DFT results

1. body-centered cubic vanadium, (211)-oriented surface, a half-occupied layer of V termination above V: r2SCAN work function Φ 4.21 eV; vs measured: V (Im-3m): work function 4.3 eV
2. MgVRhIr (P4mm), (001) surface, ending in Mg over Rh: r2SCAN work function Φ 3.49 eV
3. Sr₂Cu₃O₄Cl₂ (I4/mmm), (112)-oriented surface, Sr termination above CuO₂Cl₂: r2SCAN work function Φ 3.38 eV
4. Ca₂ScHfBi₄ (P2/m), (101̄)-oriented surface, Bi termination above CaSc: r2SCAN+rVV10 work function Φ 4.48 eV
5. Y₂Ni₂Sn (Immm), (101)-oriented surface, a half-occupied layer of Y termination above 2 Ni: r2SCAN work function Φ 3.03 eV
6. Ca₅Ag₂Ga (I4/mcm), (110)-oriented surface, a half-occupied layer of Ca₄Ag₂ termination above Ag: r2SCAN work function Φ 2.61 eV
7. full-Heusler Co₂FeAl, (111)-oriented surface, Al termination above Co: r2SCAN work function Φ 4.41 eV
8. Sc₃C (R3̄m), (101̄1)-oriented surface, Sc termination above C: r2SCAN work function Φ 2.77 eV
9. MnIn₄SnS₈ (R3m), (0001)-oriented surface, 3 S termination above S: r2SCAN work function Φ 5.80 eV
10. Mg4PdPt2Ag (R-3m), (01-12) surface, ending in PdAg over 2 Mg: r2SCAN work function Φ 4.11 eV
11. DyRh₂Ge₂ (I4/mmm), (101)-oriented surface, Dy termination above Rh: r2SCAN work function Φ 2.85 eV
12. Sc₅SeS₅ (C2/m), (201̄)-oriented surface, Sc₂S₃ termination above Sc₃SeS₂: r2SCAN work function Φ 3.35 eV